HSE06 predicts that Ti<sub>6</sub>GaO (space group R-3) (remark: doubtful: it includes the strain energy of another functional's geometry) has an E<sub>f</sub> of -0.86 eV/atom.
PET-OMat-S (machine-learned potential) gives Ta<sub>2</sub>GaB (space group Cm) a volume of 15.2 A^3/atom.
SCAN predicts that TaW2MoP4 (space group Pmm2) has a volume of 14.5 A^3/atom.
PBEsol predicts that Cs<sub>2</sub>NaTa<sub>3</sub>O<sub>9</sub> (space group P-3m1) has a second-order elastic constant C<sub>33</sub> of 327.5 GPa, a second-order elastic constant C<sub>44</sub> of 133.3 GPa, a ν<sub>H</sub> of 0.244, an aggregate compressional wave velocity V<sub>P</sub> of 6.624 km/s, a polycrystalline transverse sound velocity of 3.856 km/s and an elastic Debye temperature θ<sub>D</sub> of 538.3 K.
HSE06 predicts that Ti<sub>3</sub>Al<sub>3</sub>Si<sub>2</sub>C<sub>4</sub> (space group P-3m1) has an E<sub>f</sub> of -0.37 eV/atom.
r²SCAN+D3(BJ)-ATM gives Zr3B4 (space group Immm) a volume of 12.0 A^3/atom.
MACE-MPA-0 (machine-learned potential) predicts that ordered La<sub>2</sub>TiMg<sub>0.5</sub>Zn<sub>0.5</sub>N (space group I4/mmm) has an E<sub>f</sub> of -0.66 eV/atom.
r²SCAN predicts that TiSiC<sub>2</sub> (space group P-4m2) (pressurized to 5 GPa) has a volume of 11.5 A^3/atom.
As measured, CeScSi (I4/mmm) has a volume of 24.26 Å³/atom (diffraction). r²SCAN predicts that CeScSi (space group I4/mmm) (remark: doubtful: the cell isn't fully relaxed) has a volume of 24.7 A^3/atom.
As measured, YNbO4 (monoclinic fergusonite, C2/c) has a band gap of 4.55 eV (powder, UV-vis diffuse reflectance). optB88-vdW gives yttrium niobate (space group P2/c) a theoretical band gap of 3.47 eV.
In experiments on H2 (P63/mmc), the band gap is 14.5 eV (vacuum-ultraviolet absorption). HISS predicts that hydrogen (space group I4/mmm) has a theoretical band gap of 11.27 eV.
r²SCAN predicts that ordered CdBeS<sub>0.5</sub>Te<sub>1.5</sub> (space group P3m1) has a lowest Γ-point phonon frequency excluding acoustic modes (imaginary reported as negative) of -48.18 1/cm.
PBEsol gives LaZn3Si (space group P4mm) a (ρλ)_ab of 18.24 10⁻¹⁶ Ω m², a c-axis resistivity–mean free path product of 18.91 10⁻¹⁶ Ω m², a ν<sub>H</sub> of 0.210, an aggregate compressional wave velocity V<sub>P</sub> of 5.086 km/s, a polycrystalline transverse sound velocity of 3.080 km/s and an elastic Debye temperature θ<sub>D</sub> of 384.9 K.
OFR2 gives NiAuSn<sub>4</sub> (space group P4/mmm) an E<sub>f</sub> of -0.11 eV/atom.
DD-r²SCANH predicts that Cs<sub>2</sub>Na<sub>2</sub>ZrS<sub>3</sub>Se (space group P1) (lattice parameters set to Cs<sub>2</sub>Ag<sub>2</sub>ZrS<sub>3</sub>Se values) has a theoretical band gap of 4.53 eV.
RS-DDH+SOC gives ordered Ga<sub>0.5</sub>Al<sub>0.5</sub>N (space group R3m) (-1% (10-10) biaxial strain) a theoretical smallest direct gap of 4.356 eV.